crystal & space group & case & functional & result & experiment \\
\hline
NbSeF2 & P4/mmm, tetragonal & - & SevenNet-l3i5 (machine-learned potential) & elastic tensor component C44 22.27 GPa; polycrystalline Poisson's ratio ν (Hill average) 0.320; longitudinal sound velocity vl (polycrystalline) 6.101 km s⁻¹; transverse acoustic velocity vT in polycrystalline form 3.138 km s⁻¹; elastic-constant Debye temperature TD 376.2 K & - \\
MoIrSi & F-43m, cubic & - & GGA-PBE & elastic tensor component C44 81.36 GPa; polycrystalline Poisson's ratio ν (Hill average) 0.363; longitudinal sound velocity vl (polycrystalline) 5.422 km s⁻¹; transverse acoustic velocity vT in polycrystalline form 2.517 km s⁻¹; elastic-constant Debye temperature TD 330.0 K & - \\
TaSi & Fm-3m, cubic & - & r²SCAN & elastic tensor component C44 43.11 GPa; polycrystalline Poisson's ratio ν (Hill average) 0.296; longitudinal sound velocity vl (polycrystalline) 5.182 km s⁻¹; transverse acoustic velocity vT in polycrystalline form 2.789 km s⁻¹; elastic-constant Debye temperature TD 361.0 K & - \\
Ga2AlP2Sb & P3m1, trigonal & - & PET-OMAD-S (machine-learned potential) & elastic tensor component C44 32.38 GPa; polycrystalline Poisson's ratio ν (Hill average) 0.275; Vickers hardness predicted by an empirical model 5.421 GPa; longitudinal sound velocity vl (polycrystalline) 5.213 km s⁻¹; transverse acoustic velocity vT in polycrystalline form 2.903 km s⁻¹; elastic-constant Debye temperature TD 339.7 K & - \\
Ge5Sn7 & P3m1 & - & PET-OMAD-S (machine-learned potential) & elastic tensor component C44 16.65 GPa; polycrystalline Poisson's ratio ν (Hill average) 0.308; Vickers hardness predicted by an empirical model 3.032 GPa; longitudinal sound velocity vl (polycrystalline) 3.599 km s⁻¹; transverse acoustic velocity vT in polycrystalline form 1.896 km s⁻¹; elastic-constant Debye temperature TD 204.1 K & - \\
Ba2PVO6 & P4/mmm, tetragonal & - & PET-OMat-S (machine-learned potential) & elastic tensor component C44 89.20 GPa & - \\
Sr2RuPbO6 & P4/mmm, tetragonal & - & SevenNet-l3i5 (machine-learned potential) & elastic tensor component C44 38.27 GPa & - \\
Al3InGaN5 & R3m & - & SevenNet-l3i5 (machine-learned potential) & elastic tensor component C44 92.56 GPa; polycrystalline Poisson's ratio ν (Hill average) 0.303; longitudinal sound velocity vl (polycrystalline) 8.136 km s⁻¹; transverse acoustic velocity vT in polycrystalline form 4.321 km s⁻¹; elastic-constant Debye temperature TD 676.5 K & - \\
Sc2RuBiO6 & R3 & - & MACE-MPA-0 (machine-learned potential) & elastic tensor component C44 47.00 GPa; polycrystalline Poisson's ratio ν (Hill average) 0.362; longitudinal sound velocity vl (polycrystalline) 5.496 km s⁻¹; transverse acoustic velocity vT in polycrystalline form 2.558 km s⁻¹; elastic-constant Debye temperature TD 366.2 K & - \\
Ba3Zr2TiO9 & P4/mmm, tetragonal & - & rigid-ion Morse (force field) & elastic tensor component C44 94.16 GPa; polycrystalline Poisson's ratio ν (Hill average) 0.255; longitudinal sound velocity vl (polycrystalline) 7.115 km s⁻¹; transverse acoustic velocity vT in polycrystalline form 4.082 km s⁻¹; elastic-constant Debye temperature TD 558.0 K & - \\
Ba2CoZnS4 & P4/mmm, tetragonal & - & PET-OMat-S (machine-learned potential) & elastic tensor component C44 3.65 GPa & - \\
PdFe & P-6m2, hexagonal & - & SevenNet-0 (machine-learned potential) & elastic tensor component C44 44.77 GPa; polycrystalline Poisson's ratio ν (Hill average) 0.337; longitudinal sound velocity vl (polycrystalline) 4.400 km s⁻¹; transverse acoustic velocity vT in polycrystalline form 2.183 km s⁻¹; elastic-constant Debye temperature TD 302.4 K & - \\
YScInN3 & P3m1, trigonal & - & PET-MAD-S 1.6 (machine-learned potential) & elastic tensor component C44 88.44 GPa; polycrystalline Poisson's ratio ν (Hill average) 0.246; longitudinal sound velocity vl (polycrystalline) 7.081 km s⁻¹; transverse acoustic velocity vT in polycrystalline form 4.109 km s⁻¹; elastic-constant Debye temperature TD 580.2 K & - \\
CsKNb2O6 & P4/mmm, tetragonal & - & MACE-MPA-0 (machine-learned potential) & elastic tensor component C44 90.58 GPa; polycrystalline Poisson's ratio ν (Hill average) 0.238; longitudinal sound velocity vl (polycrystalline) 7.365 km s⁻¹; transverse acoustic velocity vT in polycrystalline form 4.319 km s⁻¹; elastic-constant Debye temperature TD 591.9 K & - \\
PtSeS & P-3m1 & - & vdW-DF-C09 & elastic tensor component C44 43.48 GPa; polycrystalline Poisson's ratio ν (Hill average) 0.232 & - \\
ordered Mg0.5Zn0.5Se & P3m1, trigonal & - & MACE-MPA-0 (machine-learned potential) & elastic tensor component C44 16.96 GPa; polycrystalline Poisson's ratio ν (Hill average) 0.322; longitudinal sound velocity vl (polycrystalline) 4.379 km s⁻¹; transverse acoustic velocity vT in polycrystalline form 2.242 km s⁻¹; elastic-constant Debye temperature TD 254.0 K & - \\
Cu2ScGaO4 & P-3m1, trigonal & - & MACE-MPA-0 (machine-learned potential) & elastic tensor component C44 25.57 GPa; polycrystalline Poisson's ratio ν (Hill average) 0.344; longitudinal sound velocity vl (polycrystalline) 6.120 km s⁻¹; transverse acoustic velocity vT in polycrystalline form 2.985 km s⁻¹; elastic-constant Debye temperature TD 431.0 K & - \\
B2 YZn & Pm-3m & - & GGA-PBEsol & elastic tensor component C44 47.07 GPa; polycrystalline Poisson's ratio ν (Hill average) 0.277; longitudinal sound velocity vl (polycrystalline) 4.381 km s⁻¹; transverse acoustic velocity vT in polycrystalline form 2.434 km s⁻¹; elastic-constant Debye temperature TD 288.8 K & C44 = 47.3 GPa (single crystal, single-crystal measurement), Debye temperature = 307 K (from the elastic constants, on a single crystal) \\
In2GaSb3 & P3m1 & - & PBE+D3 & elastic tensor component C44 19.95 GPa & - \\
half-Heusler TaFeSb & - & - & WC & elastic tensor component C44 80.17 GPa; polycrystalline Poisson's ratio ν (Hill average) 0.284; longitudinal sound velocity vl (polycrystalline) 5.212 km s⁻¹; transverse acoustic velocity vT in polycrystalline form 2.860 km s⁻¹; elastic-constant Debye temperature TD 369.1 K & - \\
B2 AgMg & Pm-3m & on the lattice of AgCd & GGA-PBE & elastic tensor component C44 42.41 GPa & unstrained AgMg (beta', Pm-3m): C44 = 47.55 GPa (single crystal, 300 K) \\
SrNbAsO6 & P312 & - & MACE-MPA-0 (machine-learned potential) & elastic tensor component C44 31.74 GPa; polycrystalline Poisson's ratio ν (Hill average) 0.312; longitudinal sound velocity vl (polycrystalline) 5.641 km s⁻¹; transverse acoustic velocity vT in polycrystalline form 2.950 km s⁻¹; elastic-constant Debye temperature TD 407.0 K & - \\
AlGaSe3 & R32, rhombohedral & - & MACE-MPA-0 (machine-learned potential) & elastic tensor component C44 17.02 GPa; polycrystalline Poisson's ratio ν (Hill average) 0.345; longitudinal sound velocity vl (polycrystalline) 4.351 km s⁻¹; transverse acoustic velocity vT in polycrystalline form 2.116 km s⁻¹; elastic-constant Debye temperature TD 254.3 K & - \\
LaZn3Si2 & P6/mmm, hexagonal & - & PET-OMAD-S (machine-learned potential) & elastic tensor component C44 21.89 GPa & - \\
MgRhGe3 & I4mm, tetragonal & - & PET-OMat-S (machine-learned potential) & elastic tensor component C44 14.23 GPa; polycrystalline Poisson's ratio ν (Hill average) 0.418 & - \\
Fe9PtPd2 & P4/mmm, tetragonal & - & EAM (force field) & elastic tensor component C44 82.13 GPa; polycrystalline Poisson's ratio ν (Hill average) 0.367 & - \\
Zr3Si3N8 & P-6, hexagonal & - & PET-OMat-S+D3(BJ) (machine-learned potential) & elastic tensor component C44 28.42 GPa; polycrystalline Poisson's ratio ν (Hill average) 0.403; longitudinal sound velocity vl (polycrystalline) 5.663 km s⁻¹; transverse acoustic velocity vT in polycrystalline form 2.279 km s⁻¹; elastic-constant Debye temperature TD 323.0 K & - \\
HfMoN2 & P-3m1, trigonal & - & PET-MAD-S 1.6 (machine-learned potential) & elastic tensor component C44 202.6 GPa; polycrystalline Poisson's ratio ν (Hill average) 0.262; longitudinal sound velocity vl (polycrystalline) 6.405 km s⁻¹; transverse acoustic velocity vT in polycrystalline form 3.640 km s⁻¹; elastic-constant Debye temperature TD 540.5 K & - \\
Ba2LaVO6 & I4/m, tetragonal & - & PET-OMat-S (machine-learned potential) & elastic tensor component C44 16.65 GPa; polycrystalline Poisson's ratio ν (Hill average) 0.365; longitudinal sound velocity vl (polycrystalline) 5.362 km s⁻¹; transverse acoustic velocity vT in polycrystalline form 2.475 km s⁻¹; elastic-constant Debye temperature TD 332.1 K & - \\
NbN (niobium nitride) & I41md, tetragonal & - & CHGNet 0.3.0 (machine-learned potential) & elastic tensor component C44 61.68 GPa; polycrystalline Poisson's ratio ν (Hill average) 0.416; longitudinal sound velocity vl (polycrystalline) 8.258 km s⁻¹; transverse acoustic velocity vT in polycrystalline form 3.130 km s⁻¹; elastic-constant Debye temperature TD 474.3 K & NbN (hexagonal epsilon-NbN, P63/mmc): Poisson's ratio = 0.272 (ceramic, 300 K, ultrasonic interferometry), longitudinal speed of sound = 8.77 km/s (ceramic, 300 K, ultrasonic interferometry), transverse speed of sound = 4.91 km/s (ceramic, 300 K, ultrasonic interferometry), Debye temperature = 738 K (ceramic, 300 K, from elastic constants, ultrasonic interferometry) \\
NaCsNbSe2 & P3m1 & - & PET-OMat-S (machine-learned potential) & elastic tensor component C44 4.63 GPa & - \\
GeSi4C5 & R3m & - & PET-MAD-S 1.6 (machine-learned potential) & elastic tensor component C44 150.8 GPa; polycrystalline Poisson's ratio ν (Hill average) 0.170; Vickers hardness predicted by an empirical model 25.86 GPa; longitudinal sound velocity vl (polycrystalline) 10.63 km s⁻¹; transverse acoustic velocity vT in polycrystalline form 6.700 km s⁻¹; elastic-constant Debye temperature TD 997.4 K & - \\